{"formula": "Al2N5TaZn2", "sg": "P2_1, #4", "xc": "DFT-HSE06", "computed energy band gap [eV]": 4.4}
{"formula": "InSrZn", "sg": "P6_3/mmc, #194", "xc": "DFT-r2SCAN", "volume [Å³/atom]": 28}
{"formula": "fluorite-type Ga2Pt", "sg": "Fm-3m, #225", "xc": "DFT-PBE", "crystallographic density Dx [g/cm^3]": 10.24, "E_hull (compound itself excluded from the hull) [meV atom⁻¹]": -24, "cohesive energy [eV atom⁻¹]": 4.17, "density of states at the Fermi energy [per eV per atom]": 0.42}
{"formula": "OsPb3Sc5", "sg": "P6_3/mcm, #193", "xc": "DFT-r2SCAN", "volume [Å³/atom]": 23}
{"formula": "GaCrSe3", "sg": "Fddd", "xc": "DFT-PBE", "maximum atomic magnetic moment μ_max [Bohr magnetons]": 2.73, "magnetization [T]": 0.00, "FM stabilisation energy against the most favourable competing order [meV per magnetic atom]": -2}
{"formula": "AgIO3", "sg": "I4/m, #87", "xc": "DFT-r2SCAN", "volume [Å³/atom]": 18, "lab value": "AgIO3 (Pca21): volume = 15.94 Å³/atom (diffraction)"}
{"formula": "Br3CrCs", "sg": "Cmcm, #63", "xc": "r²SCAN+rVV10", "volume [Å³/atom]": 31, "lab value": "Br3CrCs (P63mc): volume = 32.44 Å³/atom (diffraction)"}
{"formula": "F4NiPd", "sg": "I4_1md, #109", "xc": "r²SCAN+U", "largest altermagnetic band splitting [eV]": 0.31, "average altermagnetic spin splitting [eV]": 0.044, "E(lowest non-altermagnetic order) − E(lowest altermagnetic order) [meV per magnetic atom]": 11.3}
{"formula": "AgSnF6", "sg": "P-1", "xc": "DFT-r2SCAN", "t_max (frontier d bands) [eV]": 0.044, "spread in frontier d-orbital energies εd [eV]": 0.00, "bandwidth W of the frontier d band [eV]": 0.33, "dimensionality of the strong-hopping network": 1}
{"formula": "NaSrO(OH)", "sg": "P4/nmm", "xc": "r²SCAN+rVV10", "computed minimum direct energy gap [eV]": 2.40}
{"formula": "Bi2O2Te", "sg": "I4/mmm, #139", "xc": "DFT-r2SCAN", "crystallographic density Dx [g/cm^3]": 9.41, "E_hull (compound itself excluded from the hull) [meV atom⁻¹]": -9, "cohesive energy [eV atom⁻¹]": 3.44}
{"formula": "GdAlF6", "sg": "R-3", "xc": "r²SCAN+rVV10", "crystallographic density Dx [g/cm^3]": 4.67, "E_hull (compound itself excluded from the hull) [meV atom⁻¹]": 81, "cohesive energy [eV atom⁻¹]": 5.78}